crystal  space group  case  functional  result  experiment
high tridymite (silicon(IV) oxide)  -  uniaxial [11-20] strain of -1.2%  non-SCC DFTB (tight binding)  ΔE vs. the undeformed cell 1.142 meV/atom; uniaxial stress (tension positive) -1.879 GPa  -
cubic zinc monoselenide  -  -  Stillinger-Weber (force field)  cell volume per atom 22.8 Å^3/atom  volume = 22.55 Å³/atom (diffraction)
ordered Si1.5Ge0.5C  I-4m2  -4.5% biaxial strain parallel to (001)  PET-OMAD-S (machine-learned potential)  cell volume per atom 12.6 Å^3/atom  -
In4Ga3As3Sb4  Cm  P = 1.5 GPa  r2SCAN meta-GGA  cell volume per atom 28.7 Å^3/atom  -
pyrite-type HAlO2  -  uniaxial [001] strain of +1.6%  DFT (PBE)  hole effective mass mh* harmonically averaged over directions 1.093 m0  -
Pb2CaTa3O9  P4/mmm  -  PW91  D(E) averaged from about 0.4 eV below to about 0.4 eV above EF 0.356 states/eV per atom  -
Bi2OS2  P4/nmm  -  HSE06@PBE  calculated energy band gap 1.18 eV  band gap = 0.99 eV (tetragonal layered, CeOBiS2 type, powder, diffuse reflectance)
Mg2Cd4SeTe5  Pmm2  -  PBEsol+D3(BJ)  calculated direct band gap 1.173 eV  -